Calculated properties

* Ba6Pt2PI3 in C2/m: r2SCAN+rVV10 worst-axis resistivity scaling figure of merit ρ0 × λ 91.0 ×10⁻¹⁶ Ω m², spin polarisation of the current 15 %
* Ba2Cu in C2/m: r²SCAN minimum Cu–Cu interatomic distance 2.52 Å, NN Ba–Cu separation 3.28 Å
* CuCoO3 in R-3: r2SCAN+U magnitude of e²qQ/h at the Co site 15.2 MHz, highest nuclear quadrupole resonance frequency of cobalt 3.27 MHz, electric field gradient Vzz at O -5.85 ×10²¹ V/m², ηQ(O) 0.40, magnitude of e²qQ/h at the O site 3.62 MHz, highest nuclear quadrupole resonance frequency of oxygen 1.06 MHz
* CaMgZn in P21/c: r²SCAN width of the photon-energy range with hyperbolic dispersion 0.00 eV, mean imaginary part of the interband dielectric function from 800 to 2500 nm 47
* La4Pb3 in I-43d: r²SCAN formation energy per atom -0.85 eV atom⁻¹; vs observed: formation enthalpy = -489.1 kJ/mol (300 K, direct isoperibol calorimetry)
* In3Ta3O6(BO3)2 in P-62m: r2SCAN shifted to the HSE06 gap long-wavelength refractive index 2.27, high-frequency dielectric constant 5.17, refractive index at a wavelength of 589 nm 2.38, birefringence Δn at long wavelengths 0.031, birefringence value (Δn) at λ = 589 nm 0.043, photon energy at which the direct absorption coefficient reaches 1 μm⁻¹ 2.98 eV
* KCrF4 in Cmcm: r2SCAN+U average net Bader charge per K atom 0.91 e, average net Bader charge per Cr atom 2.09 e, average net Bader charge per F atom -0.75 e
* Au6Zn8Sn in R-3: r²SCAN average net Bader charge per Au atom -0.84 e, average net Bader charge per Zn atom 0.55 e, average net Bader charge per Sn atom 0.63 e
* La3FeO7 in Cmcm: r2SCAN+U magnetic polarization J 0.24 T, P(EF) 6 %
* BaCrSn2F8 in P-1: r2SCAN+U+rVV10 electric field gradient Vzz at Ba 10.9 ×10²¹ V/m², ηQ(Ba) 0.16, magnitude of e²qQ/h at the Ba site 62.3 MHz, highest nuclear quadrupole resonance frequency of barium 31.3 MHz, electric field gradient Vzz at Cr -3.19 ×10²¹ V/m², ηQ(Cr) 0.81
* Ir4PdIn5 in P4/mmm: r²SCAN imaginary part of the interband dielectric function at 3 eV 12, imaginary part of the interband dielectric function at 5 eV 8.4
* C8H10Cu2F4N4O2 in P21/c: r2SCAN+rVV10 E_hull 200 meV/atom, atomisation energy per atom 4.63 eV atom⁻¹, crystal density 2.43 g/cm³
* C6H16N4O6 in P21/c: r2SCAN+rVV10 calculated direct band gap 4.13 eV
* Ti5TaCo6 in Immm: r²SCAN average net Bader charge per Ti atom 1.33 e, average net Bader charge per Ta atom 0.77 e, average net Bader charge per Co atom -1.24 e
* TiNiAl in P-62m: r²SCAN (remark: metallic, and in good metals electrons carry most of the heat) bulk-to-shear modulus ratio 2.03, compressional wave velocity 6.98 km s⁻¹, S-wave velocity VS 3.80 km s⁻¹, Debye velocity 4.24 km s⁻¹, θD 525 K, minimum lattice thermal conductivity 1.4 W/mK
* RuPS in P21/c: GW (G0W0@r2SCAN) calculated direct band gap 1.44 eV, spectral weight of the quasiparticle peak at the VBM 0.76, Z factor at the conduction band edge 0.75, calculated electronic band gap Eg with SOC included 1.03 eV, calculated smallest direct gap including spin–orbit coupling (SOC) 1.43 eV
* MnZrTe4 in P2/m: r2SCAN+rVV10 formation energy per atom -0.67 eV atom⁻¹
* K4CrPu3S8 in R-3m: r2SCAN+rVV10 magnetic polarization J 0.52 T
* Ni2SiAs in Pbca: r²SCAN nickel 3d occupation number per atom 8.8, mean energy of the filled nickel 3d states measured from the Fermi level -2.62 eV, silicon 3p occupation number per atom 2.9, mean energy of the filled silicon 3p states measured from the Fermi level -4.52 eV, arsenic 4s occupation number per atom 1.7, mean energy of the filled arsenic 4s states measured from the Fermi level -11.55 eV
* PdAu4Zn in C2/m: r²SCAN cell volume per atom 16.4 Å^3/atom
* Ag5GaAl6 in C2/m: r²SCAN C_abs/V of a small sphere in water (400–700 nm) 9.6 μm²/μm³, C_abs/V of a small sphere in water (700–1350 nm) 2.1 μm²/μm³
* HfRhIrAl in F-43m: r²SCAN dip position in the reflection spectrum 460 nm, reflectivity at the dip 31 %
* cryolite-type sodium yttrium chloride: r2SCAN+rVV10 E_hull 5 meV/atom, atomisation energy per atom 3.93 eV atom⁻¹, crystal density 2.53 g/cm³
* Nb2NiZn in P4/mmm: r²SCAN imaginary part of the interband dielectric function at 3 eV 20, imaginary part of the interband dielectric function at 5 eV 9.6
* RbGaUCl6 in P-31c: r2SCAN+U uranium 5f occupation number per atom 2.7, occupied U 5f band centre relative to the VBM -0.94 eV, chlorine 3p occupation number per atom 5.4, occupied Cl 3p band centre relative to the VBM -2.62 eV
* LaPd6Al12 in R-3m: r²SCAN K0 115 GPa
* AcCd5 in P6/mmm: r²SCAN imaginary part of the interband dielectric function at 3 eV 11, imaginary part of the interband dielectric function at 5 eV 2.8
* NpTa2N5 in Cmcm: r2SCAN shifted to the HSE06 gap RI at 589 nm (along a) 3.27, refractive index n along [010] at λ = 589 nm 3.33, refractive index n in the crystallographic c direction at λ = 589 nm 3.71
* HfRuAl5 in P4/mmm: r²SCAN mean imaginary part of the interband dielectric function from 800 to 2500 nm 18
* hexagonal dimanganese phosphide: r²SCAN magnetic moment per atom 1.37 μB per atom
* KHS2O7 (potassium hydrogen disulfate) in P21/c: r²SCAN cell volume per atom 13.7 Å^3/atom
* Th2Os2Si2C in C2/m: r²SCAN formation energy per atom -0.72 eV atom⁻¹